First-principles data

Q: What does HSE06 give for an ultrathin sheet of InGaS$_2$ (remark: doubtful)?
A: The EA is 3.99 eV.

Task: estimate the r²SCAN result for neutral O$_\text{i}$ in TaNb$_2$N$_3$ (P-6m2) (24-atom supercell at +1.5% (0001) epitaxial strain).
Answer: DOS near E$_F$ (about ±0.4 eV) 0.058 states/eV per atom

Q: What does AM05 give for the (11-20) surface of GaAl2P3 (P3m1) (3.9 Å film) (remark: doubtful: it includes the strain energy of another functional's geometry)?
A: The surface energy γ is 0.75 J/m2.

Task: estimate the PBEsol result for Pt$_\text{Fe}$ (next to 4 Co, 6 Fe and 4 Ni) in Fe$_3$Co$_2$Ni (P4/mmm) (doped with 16.7% platinum).
Answer: DOS near E$_F$ (about ±0.4 eV) 0.947 states/eV per atom, DOS spin polarization near E$_F$ -54.58 %, net magnetic moment of the simulation cell (spin only) 21.8 Bohr magnetons and largest on-site spin moment 2.905 Bohr magnetons

Q: What does HSE06 give for FeTeSe (Pmn21)?
A: The computed largest energy gap near the Fermi level is 1.382 eV and the computed gap between the highest occupied and lowest unoccupied levels is 1.382 eV.

Task: estimate the CHGNet 0.3.0 (machine-learned potential) result for Ge$_{11}$AsSi$_4$ (P3m1) (two solute atoms far from each other).
Answer: E(pair) − E(isolated defects) -0.025 eV

Task: estimate the PBEsol result for the (10-10) Cu$_2$InAlO$_4$ surface (P-3m1) (film thickness 10.6 Å).
Answer: mean NN distance 1.878 Å, distance between the top and bottom atomic planes of the slab 10.43 Å and minimum distance between any two atoms 1.824 Å

Q: What does PBEsol give for the (110) FeNi$_3$B$_2$ surface (Fmm2) (film thickness 7.2 Å) (remark: not the ground state)?
A: The magnetic moment per atom is 0.42 μ_B/atom.

Task: estimate the PBE result for neutral V$_\text{P}$ (next to 6 Cr) in WCr$_2$P$_3$ (P-6m2) (24-atom supercell, referenced to the pure elements).
Answer: E$_{form}$ 2.89 eV

Q: What does RPBE give for neutral V$_\text{Ti}$ in HfZr$_2$TiO$_8$ (I-4) (48-atom supercell, referenced to the pure elements) (remark: doubtful: it includes the strain energy of another functional's geometry)?
A: The E$_{form}$ is 14.41 eV.

Q: What does LDA give for Ni$_\text{Ga}$ in AlInGaPSb$_2$ (P2$_1$) (site fraction 1/4) (remark: doubtful: the moment doesn't fit the electron count, so bands are partly filled on this k-mesh)?
A: The net magnetic moment of the simulation cell (spin only) is 0.893 Bohr magnetons and the largest on-site spin moment is 0.372 Bohr magnetons.

Task: estimate the HSE06 result for the (11-20) WZ AlAs surface (film thickness 10.1 Å).
Answer: computed minimum vertical band gap 2.484 eV
Measurements on bulk AlAs (F-43m) find a smallest direct gap of 3.02 eV.

Task: estimate the PBE result for Hf$_5$CN$_4$ (I4/m).
Answer: formation energy -1.65 eV/atom

Task: estimate the PET-OMat-S (machine-learned potential) result for InGaNAs (P3m1).
Answer: K$_0$ 66 GPa

Task: estimate the PBE result for Ba2CuO2Te (P4/mmm).
Answer: a-axis length 4.149 Å and unit cell dimension c 8.005 Å

Task: estimate the SevenNet-0+D3(BJ) (machine-learned potential) result for Cs$_2$PbGeCl$_6$ (Fm-3m) (remark: doubtful: the cell and its end members may not have kept one structure).
Answer: energy relative to the composition-weighted average of CsGeCl$_3$ and CsPbCl$_3$ in their R3m forms 14.13 meV/atom

Task: estimate the EAM (force field) result for the (11-20) Al$_2$Cu surface (P-3m1) (film thickness 7.1 Å).
Answer: surface energy γ 1.26 J/m2

Task: estimate the HSE06@PBE result for a sheet of orthorhombic GeS (Pnma) (2 layers).
Answer: EA 3.19 eV
When GeS (Pnma) is measured, the electron affinity is 4.11 eV (photoemission ionisation energy minus band gap).

Q: What does PBEsol give for T′-La$_2$CuO$_4$ (I4/mmm) (remark: doubtful: it includes the strain energy of another functional's geometry)?
A: The formation energy is -2.76 eV/atom.

Q: What does PET-OMAD-S (machine-learned potential) give for the (100) TiSe surface (Pnma) (film thickness 16.0 Å) (remark: doubtful: the cells may differ in a second way, such as a distortion that only some of them made, so their differences needn't come from the stated change)?
A: The surface energy γ is 1.70 J/m2.

Q: What does r²SCAN give for neutral V$_\text{Nb}$ (site 2 of 2) in ZrNb$_3$C$_4$ (R-3m) (32 atoms/cell)?
A: The DOS near E$_F$ (about ±0.4 eV) is 0.271 states/eV per atom.

Q: What does PBEsol+D3 give for In$_2$Te$_2$S (Cm)?
A: The DOS near E$_F$ (about ±0.4 eV) is 0.147 states/eV per atom.

Task: estimate the PBE result for a neutral Zn-on-Mn antisite in MnZnS2 (Cm) (32-atom cell, from the pure elements).
Answer: E$_{form}$ -0.31 eV

Q: What does PET-OMat-S (machine-learned potential) give for the (10-10) FeBC surface (P6$_3$mc) (film thickness 9.4 Å) (remark: doubtful: the cells may differ in a second way, such as a distortion that only some of them made, so their differences needn't come from the stated change)?
A: The surface energy γ is 1.83 J/m2.

Task: estimate the WC result for neutral S$_\text{Te}$ (site 1 of 3) in a sheet of BiSb$_3$S$_3$Te$_3$ (20 atoms/cell).
Answer: computed largest energy gap near the Fermi level 0.695 eV and computed gap between the highest occupied and lowest unoccupied levels 0.695 eV

Task: estimate the HSEsol result for an ultrathin sheet of BiSb$_3$Se$_2$Te$_4$.
Answer: computed largest energy gap near the Fermi level 1.002 eV and computed gap between the highest occupied and lowest unoccupied levels 1.002 eV

Task: estimate the r²SCAN result for P substituting for S in galena (PbS) (Fm-3m) (1 in 16).
Answer: a-axis length 5.959 Å, average distance from the impurity site to the 6 nearest atoms 2.921 Å and atomic volume change ΔΩ/Ω$_0$ -0.802 %

Q: What does LDA give for a neutral N vacancy (next to 3 Al and 3 In) in ScInAlN3 (P3m1) (24-atom cell, from the pure elements) (remark: doubtful: it includes the strain energy of another functional's geometry)?
A: The E$_{form}$ is 3.36 eV.

Q: What does PBEsol give for the (100) surface of Cd2ZnTe3 (I-4m2) (6.7 Å film)?
A: The valence band maximum below the vacuum level is 5.19 eV.

Task: estimate the r2SCAN+D3(BJ) result for Ta$_\text{Ge}$ in GeSSe (P3m1) (site fraction 1/9).
Answer: substitutional energy -2.39 eV

Task: estimate the HSE06@PBE result for hexagonal Na$_3$Sb.
Answer: computed band gap E$_g$ 1.02 eV
Experiment gives it a band gap of 1.1 eV (hexagonal, n-type photocathode).

Task: estimate the HSE06 result for the (0001) surface of trigonal Te (P3121) (6.0 Å film).
Answer: computed minimum vertical band gap 1.350 eV
In the lab, bulk Te (P3221) shows a band gap of 0.33 eV.